Compound	Space group	Method	Remark	Result	observed
AgCuSO4	I-4	r²SCAN	-	gap slope with pressure 15.3 meV/GPa; calculated gap slope with log volume -0.67 eV; calculated least direct gap slope with log volume -1.97 eV; hydrostatic bulk modulus 43.8 GPa	-
Sc2Te3	Fddd, no. 70	r2SCAN+rVV10	-	gap slope with pressure -101 meV/GPa; calculated gap slope with log volume 4.17 eV; calculated least direct gap slope with log volume 4.17 eV; hydrostatic bulk modulus 41.2 GPa	-
chalcopyrite CuGaTe2	I-42d	r2SCAN+rVV10	-	gap slope with pressure 86.4 meV/GPa; calculated gap slope with log volume -4.99 eV; calculated least direct gap slope with log volume -4.99 eV; hydrostatic bulk modulus 57.7 GPa	bulk modulus = 44 GPa (chalcopyrite)
LaHo3S6	P2_1/m, no. 11	r²SCAN	4f levels left out	gap slope with pressure -37.2 meV/GPa; calculated gap slope with log volume 2.88 eV; calculated least direct gap slope with log volume 2.88 eV; hydrostatic bulk modulus 77.2 GPa	-
Cs2Te2	Pbam, no. 55	r2SCAN+rVV10	-	gap slope with pressure 28.1 meV/GPa; calculated gap slope with log volume -0.44 eV; calculated least direct gap slope with log volume -0.63 eV; hydrostatic bulk modulus 15.6 GPa	-
SrFe(CO3)2	P-1	r2SCAN+U	-	gap slope with pressure -24.6 meV/GPa; calculated gap slope with log volume 2.08 eV; calculated least direct gap slope with log volume 2.08 eV; log moment slope with log volume 0.02; hydrostatic bulk modulus 84.3 GPa	-
Ba2InWO6	I4/mmm, no. 139	r2SCAN+U	-	gap slope with pressure -9.4 meV/GPa; calculated gap slope with log volume 1.48 eV; calculated least direct gap slope with log volume 1.48 eV; log moment slope with log volume 0.26; hydrostatic bulk modulus 158 GPa	-
K7Ta(SO4)6	R-3, no. 148	r²SCAN	-	gap slope with pressure -19.8 meV/GPa; calculated gap slope with log volume 0.54 eV; calculated least direct gap slope with log volume 0.56 eV; hydrostatic bulk modulus 27.0 GPa	-
C2H9GeNO	Pnma, no. 62	r2SCAN+rVV10	-	gap slope with pressure -3.3 meV/GPa; calculated gap slope with log volume 0.03 eV; calculated least direct gap slope with log volume -0.03 eV; hydrostatic bulk modulus 8.5 GPa	-
Ba2CaV2O8	R-3m	r²SCAN	-	gap slope with pressure 17.8 meV/GPa; calculated gap slope with log volume -1.45 eV; calculated least direct gap slope with log volume -1.55 eV; hydrostatic bulk modulus 81.8 GPa	-
Ag2Ru2O7	C2/m, no. 12	r²SCAN	-	gap slope with pressure -33.1 meV/GPa; calculated gap slope with log volume 1.89 eV; calculated least direct gap slope with log volume 1.56 eV; log moment slope with log volume 0.90; hydrostatic bulk modulus 57.2 GPa	-
K2MnF6	Fm-3m	r2SCAN+U	-	gap slope with pressure -11.2 meV/GPa; calculated gap slope with log volume 0.27 eV; calculated least direct gap slope with log volume 0.27 eV; log moment slope with log volume 0.03; hydrostatic bulk modulus 23.8 GPa	-
C2H18N8O8P2	P-1, no. 2	r2SCAN+rVV10	-	gap slope with pressure 45.9 meV/GPa; calculated gap slope with log volume -0.63 eV; calculated least direct gap slope with log volume -1.43 eV; hydrostatic bulk modulus 13.7 GPa	-
MgTlSb	Pnma	r2SCAN+rVV10	-	gap slope with pressure -53.6 meV/GPa; calculated gap slope with log volume 2.00 eV; calculated least direct gap slope with log volume 1.12 eV; hydrostatic bulk modulus 37.3 GPa	-
BiCuNiS3	P212121	r²SCAN	-	gap slope with pressure 3.9 meV/GPa; calculated gap slope with log volume -0.24 eV; calculated least direct gap slope with log volume -0.37 eV; hydrostatic bulk modulus 60.2 GPa	-
δ′-SrSiO3	P2_1/c, no. 14	r²SCAN	-	gap slope with pressure 68.2 meV/GPa; calculated gap slope with log volume -5.83 eV; calculated least direct gap slope with log volume -6.09 eV; hydrostatic bulk modulus 85.4 GPa	SrSiO3 (Pm-3m): bulk modulus = 211 GPa (diamond-anvil cell P-V data)
Cs2LiCr3F12	R-3m, no. 166	r2SCAN+U	-	gap slope with pressure 33.9 meV/GPa; calculated gap slope with log volume -1.67 eV; calculated least direct gap slope with log volume -1.67 eV; log moment slope with log volume 0.02; hydrostatic bulk modulus 49.3 GPa	-
CaCl2-type PtO2	-	r²SCAN	-	gap slope with pressure 16.7 meV/GPa; calculated gap slope with log volume -3.90 eV; calculated least direct gap slope with log volume -4.79 eV; hydrostatic bulk modulus 234 GPa	PtO2 (Pa-3): bulk modulus = 314 GPa
CaB2S4	P2_1/c, no. 14	r²SCAN	-	gap slope with pressure -23.5 meV/GPa; calculated gap slope with log volume 1.17 eV; calculated least direct gap slope with log volume 1.17 eV; hydrostatic bulk modulus 49.9 GPa	-
CaWN3	C2/m, no. 12	r²SCAN	-	gap slope with pressure -12.7 meV/GPa; calculated gap slope with log volume 1.57 eV; calculated least direct gap slope with log volume 2.64 eV; hydrostatic bulk modulus 124 GPa	-
Li3NbO4	C2/m, no. 12	r²SCAN	-	gap slope with pressure -21.6 meV/GPa; calculated gap slope with log volume 2.02 eV; calculated least direct gap slope with log volume 1.90 eV; hydrostatic bulk modulus 93.6 GPa	-
Zn3(PO4)2	P21/c	r²SCAN	-	gap slope with pressure 43.5 meV/GPa; calculated gap slope with log volume -3.68 eV; calculated least direct gap slope with log volume -5.73 eV; hydrostatic bulk modulus 84.7 GPa	-
Cs2PtBrCl5	I4mm	r2SCAN+rVV10	-	gap slope with pressure -129 meV/GPa; calculated gap slope with log volume 2.05 eV; calculated least direct gap slope with log volume 2.05 eV; hydrostatic bulk modulus 15.9 GPa	-
MgMn2S4	P2/m, no. 10	r²SCAN	-	gap slope with pressure -25.2 meV/GPa; calculated gap slope with log volume 1.00 eV; calculated least direct gap slope with log volume 0.78 eV; log moment slope with log volume 0.24; hydrostatic bulk modulus 39.5 GPa	-
C22H30N2O12	P-1, no. 2	r2SCAN+rVV10	-	gap slope with pressure -17.1 meV/GPa; calculated gap slope with log volume 0.28 eV; calculated least direct gap slope with log volume 0.31 eV; hydrostatic bulk modulus 16.6 GPa	-
NiPt(BO3)2	R-3, no. 148	r2SCAN+U	-	gap slope with pressure 14.4 meV/GPa; calculated gap slope with log volume -2.61 eV; calculated least direct gap slope with log volume -2.24 eV; log moment slope with log volume -0.04; hydrostatic bulk modulus 181 GPa	-
CaIrF6	Fm-3m	r²SCAN	-	gap slope with pressure -16.3 meV/GPa; calculated gap slope with log volume 1.01 eV; calculated least direct gap slope with log volume 0.99 eV; log moment slope with log volume 0.03; hydrostatic bulk modulus 62.1 GPa	-
La4Bi2S9	Pnma, no. 62	r2SCAN+rVV10	-	gap slope with pressure -34.3 meV/GPa; calculated gap slope with log volume 2.52 eV; calculated least direct gap slope with log volume 2.52 eV; hydrostatic bulk modulus 73.4 GPa	-
AlCrSe3	Cmc2_1, no. 36	r2SCAN+rVV10	-	gap slope with pressure -85.1 meV/GPa; calculated gap slope with log volume 2.89 eV; calculated least direct gap slope with log volume 3.06 eV; log moment slope with log volume 0.22; hydrostatic bulk modulus 33.9 GPa	-
PbCdOCl2	P2_1/c, no. 14	r²SCAN	-	gap slope with pressure -54.5 meV/GPa; calculated gap slope with log volume 1.63 eV; calculated least direct gap slope with log volume 1.64 eV; hydrostatic bulk modulus 29.8 GPa	-
C20H24Mo2N2O8	P-1	r2SCAN+rVV10	-	gap slope with pressure 11.0 meV/GPa; calculated gap slope with log volume -0.13 eV; calculated least direct gap slope with log volume -0.16 eV; hydrostatic bulk modulus 12.2 GPa	-
Ba2Ca2Sb2O	I4/mmm	r2SCAN+rVV10	-	gap slope with pressure -58.0 meV/GPa; calculated gap slope with log volume 2.61 eV; calculated least direct gap slope with log volume 2.61 eV; hydrostatic bulk modulus 45.1 GPa	-